We ran PET-MAD-S 1.6 (machine-learned potential) on trigonal Rb2AgRhH6 (space group P-3m1, no. 164) (biaxially strained by -1.5% in the (0001) plane) and found that its cell volume per atom is 15.9 Å³ per atom.
When rhombohedral B5P2As2Sb (space group R3m, no. 160) is calculated with HSE, the cell volume per atom is 13.6 Å³ per atom.
We ran MACE-MPA-0 (machine-learned potential) on tetragonal AlNbO4 (space group I-4m2, no. 119) (I-4m2 starting geometry) and found that its cell volume per atom is 12.0 Å³ per atom.
When orthorhombic Sr2PdGe (space group Amm2, no. 38) is calculated with r²SCAN, the cell volume per atom is 29.0 Å³ per atom.
We ran r²SCAN on rhombohedral ordered In0.5Ga0.5Se (space group R3m, no. 160) and found that its cell volume per atom is 23.6 Å³ per atom.
We ran LDA on trigonal W5Mo (space group P-3m1, no. 164) and found that its cell volume per atom is 15.4 Å³ per atom.
When tetragonal Si3CGe2 (space group I-4m2, no. 119) (-1.2% [110] uniaxial strain) is calculated with GGA-PBEsol, the cell volume per atom is 16.9 Å³ per atom.
We ran r²SCAN on rhombohedral BaLa2ZrO6 (space group R3, no. 146) and found that its cell volume per atom is 17.0 Å³ per atom.
When tetragonal LaOs2Al2B (space group P4/mmm, no. 123) is calculated with BLYP, the cell volume per atom is 17.7 Å³ per atom.
When rhombohedral LaGaO3 (space group R-3c) is calculated with GGA-PBEsol, the cell volume per atom is 11.7 Å³ per atom. In experiments on LaGaO3 (R-3c), the volume is 11.91 Å³/atom (diffraction).
When orthorhombic Ta2NbWRu2 (space group Cmmm, no. 65) (-1.5% [001] uniaxial strain) is calculated with r²SCAN, the cell volume per atom is 16.0 Å³ per atom.
We ran MS1 on rhombohedral Y2ZnCo3 (space group R-3m, no. 166) (remark: doubtful: it relaxed to a cell whose proportions differ from the given one's by over 8%) and found that its cell volume per atom is 16.7 Å³ per atom.
We ran TM on orthorhombic ZrIrCu (space group Cmcm, no. 63) (at a pressure of 20 GPa) and found that its cell volume per atom is 14.8 Å³ per atom.
We ran r²SCAN on tetragonal Mg3Cu4Al (space group P4/mmm, no. 123) and found that its cell volume per atom is 14.5 Å³ per atom.
We ran MS-B86bl on trigonal Cd3Hg3S2Se4 (space group P3m1, no. 156) and found that its cell volume per atom is 28.6 Å³ per atom.
When tetragonal VFe2ZnN (space group P4/mmm, no. 123) is calculated with r²SCAN (remark: not the ground state), the cell volume per atom is 11.4 Å³ per atom.
We ran r²SCANh on tetragonal ordered AgIn0.5Ga0.5Te2 (space group I-4, no. 82) (at a pressure of 8 GPa) and found that its cell volume per atom is 28.3 Å³ per atom.
When rhombohedral Pb7S5Se2 (space group R-3m, no. 166) is calculated with r²SCAN+SOC, the cell volume per atom is 27.3 Å³ per atom.
When Sc4As3Se (space group Pm-3m) is calculated with optB88-vdW, the cell volume per atom is 20.5 Å³ per atom.
When monoclinic LaAsS2 (space group Cm, no. 8) is calculated with GGA-PBEsol, the cell volume per atom is 29.1 Å³ per atom.
We ran PET-OMat-S (machine-learned potential) on rhombohedral CsRb2WO3F3 (space group R3, no. 146) and found that its cell volume per atom is 20.8 Å³ per atom.
When rhombohedral AlTe (space group R-3m, no. 166) is calculated with LDA, the cell volume per atom is 30.1 Å³ per atom.
We ran MACE-MPA-0 (machine-learned potential) on rhombohedral ordered Ba0.5Sr0.5SeO3 (space group R-3, no. 148) and found that its cell volume per atom is 18.8 Å³ per atom.
We ran GGA-PBEsol on cubic AgCaCoH6 (space group F-43m, no. 216) and found that its cell volume per atom is 8.3 Å³ per atom.